Calculated properties

HISS predicts that monoclinic Mg2Cd3S2Se3 [Cm] has a calculated smallest direct gap of 2.559 eV and a hole mass (harmonic mean over directions) of 0.577 m_e. HSE06 predicts that monoclinic NaAuCo2O4 [C2/m] has a mean distance from Au to its 2 nearest neighbours of 2.031 Å and a mean distance from Na to its 2 nearest neighbours of 2.110 Å. HSE06 gives the (11-20) face of rhombohedral Cd5S4Se [R-3m] (5.8 Å thick film) a work function of 5.1 eV. PBEsol predicts that a neutral Sr vacancy in Ba2SrIn2As4 [P-1] (36-atom cell, from the pure elements) has a defect formation energy of 3.5 eV. OFR2 gives a neutral Zn vacancy in V2ZnN [R-3m] (28-atom cell) a density of states within about 0.4 eV of the Fermi level of 0.658 states/eV per atom. rVV10 predicts that a neutral vacant Te site (Va_Te) (next to 1 Mo and 2 V) in orthorhombic Mo3VS4Te4 [Imm2] (supercell size: 24 atoms) has a density of states within about 0.4 eV of the Fermi level of 0.367 states/eV per atom, a spin polarisation near the Fermi level of 6.80 %, a net spin moment of the cell of 0.913 μB and a largest spin moment on one atom of 0.320 μB. PBEsol predicts that a neutral O interstitial in Mg5Zn [P4/mmm] (54-atom cell) has a density of states within about 0.4 eV of the Fermi level of 0.394 states/eV per atom. LDA gives an atomically thin sheet of monoclinic MgV2Cl6 [C2/m] (1-layer slab) (remark: not the ground state) an electron affinity of 3.6 eV. PBEsol gives the (100) surface of TiCo2NiSi2 [Pmn21] (5.4 Å film) a work function of 4.6 eV. r²SCAN gives Mn substituting for Ti (MnTi) (3-fold site) in trigonal Hf2Ti3N4 [P-3m1] (1 out of 12) a substitution energy of 1.5 eV. PBEsol predicts that tetragonal GaAl2N3 [I-4m2] has an energy of formation of -1.2 eV per atom. r²SCAN gives Ga substituting for Zn in ZnPo [F-43m] (1 in 16) (remark: doubtful: the k-mesh, or the interpolation on it, may be too coarse) a mean distance from the doped site to its 4 nearest neighbours of 2.780 Å. PBEsol predicts that the (010) face of orthorhombic RuIrCo4 [Amm2] (5.2 Å thick film) has a surface energy of 3.2 J/m². HSEsol predicts that the (100) face of orthorhombic CdSnO3 (5.6 Å thick film) has a calculated smallest direct gap of 2.461 eV. Experiment gives bulk CdSnO3 (Pnma) a band gap of 3.0 eV (powder). r²SCAN predicts that a neutral vacant Cl site (VCl) (4-fold site) in monoclinic Cs2AgCl7 [C2/m] (supercell size: 30 atoms) has a mean outward shift of the defect site's first shell of neighbours of 1.068 Å and a largest shift of a host atom of 1.105 Å. HSE06 gives Sc substituting for Ta (Sc_Ta) (site 2 of 2) in triclinic Ta4VMoC4 [P-1] (1 out of 12) a substitution energy of -0.3 eV. HISS gives the (10-10) face of rhombohedral Mg3ZrCu4 [R-3m] (6.4 Å thick film) (remark: doubtful: it includes the strain energy of another functional's geometry) a surface energy of 1.4 J/m². r²SCAN+rVV10 predicts that Ni substituting for Co (NiCo) (6-fold site) in hexagonal Co2Al5 [P63/mmc] (1 out of 8) has a substitution energy of -0.2 eV. MACE-MPA-0 (machine-learned potential) gives a neutral Ta vacancy in TaW4MoN6 [P3m1] (48-atom cell, from the pure elements) (remark: doubtful: the cells may differ in a second way, such as a distortion that only some of them made, so their differences needn't come from the stated change) a defect formation energy of -0.2 eV. HSE06 gives the (110) face of tetragonal MgF2 (16.4 Å thick film) a mean distance to the nearest neighbour of 1.963 Å, a distance between the film's outermost nuclei of 15.73 Å and a shortest distance between two atoms of 1.894 Å. r²SCAN+D3(BJ) predicts that P substituting for As (PAs) (3-fold site) in rhombohedral Te3As4 [R-3m] (1 out of 16) has a lattice constant a of 3.964 Å, a lattice constant c of 39.36 Å, a mean distance from the doped site to its 3 nearest neighbours of 2.479 Å and a change in volume per atom of -0.456 %. CAM-B3LYP predicts that rhombohedral HfZrTiS3Se3 [R3] (remark: doubtful: it includes the strain energy of another functional's geometry) has an energy of mixing from Zr2TiS3Se3 and Hf2TiS3Se3 in the R3 structure of 0.082 meV/atom. r²SCAN gives a neutral C interstitial (C_i) in trigonal Zr10Si7 [P-31m] (supercell size: 34 atoms) a density of states within about 0.4 eV of the Fermi level of 0.568 states/eV per atom. PBEsol gives the (010) surface of Ca6Pt5Ag [Cmmm] (14.6 Å film) a calculated band gap of 0.0 eV.